Formula & Space group & Theory & Volume per atom [Å³ per atom] & experimental value \\
\hline
Li3AlSb2 & Ibam & DFT-r2SCAN & 22.0 & - \\
Rb$_2$In$_3$Br$_8$ & #12 & r2SCAN+rVV10 & 33.5 & - \\
Sr$_4$CuAgN$_2$ & #38 & DFT-r2SCAN & 23.7 & - \\
C$_{18}$H$_{10}$S$_2$ & #14 & r2SCAN+rVV10 & 10.2 & volume 10.55 Å³/atom (120 K, diffraction) \\
TaFe$_2$B$_2$ & #11 & DFT-r2SCAN & 9.9 & - \\
Hf$_5$O$_2$ & #15 & DFT-r2SCAN & 16.3 & - \\
RaRhF$_6$ & #166 & DFT-r2SCAN & 15.3 & - \\
IrPdIn$_2$ & #225 & DFT-r2SCAN & 17.1 & - \\
Ti$_5$VRh$_6$ & #71 & DFT-r2SCAN & 14.6 & - \\
Sr$_2$TiF$_7$ & #14 & r2SCAN+U & 13.4 & - \\
HfCoGe & #62 & DFT-r2SCAN & 15.1 & - \\
CaZnSi$_2$N$_4$ & #82 & DFT-r2SCAN & 11.2 & - \\
ordered Zr$_2$In$_{0.5}$Ga$_{0.5}$ & #124 & DFT-r2SCAN & 21.7 & - \\
TlPbMn2Cl8 & P-3 & r2SCAN+U+rVV10 & 27.7 & - \\
Na3DyI6 & C2 & r2SCAN+rVV10 & 37.3 & - \\
Gd2O3 & R-3c & DFT-r2SCAN & 15.3 & Gd2O3 (Ia-3): volume 15.80 Å³/atom (293 K, diffraction) \\
Cs3RhCl7 & P4/mbm & r2SCAN+rVV10 & 31.1 & - \\
BaNiIn$_4$ & #63 & DFT-r2SCAN & 24.9 & - \\
Ag$_3$Bi$_3$AlS$_8$ & #166 & DFT-r2SCAN & 22.3 & - \\
In$_2$AlVO$_6$ & #146 & r2SCAN+U & 10.8 & - \\
NaAgPdF$_6$ & #163 & DFT-r2SCAN & 14.1 & - \\
Ba4CaCu2Cr4F28 & C2 & r2SCAN+U & 13.9 & - \\
La$_4$In$_3$ & #148 & DFT-r2SCAN & 31.4 & - \\
Cu$_8$Zn$_2$Ga & #71 & DFT-r2SCAN & 12.7 & - \\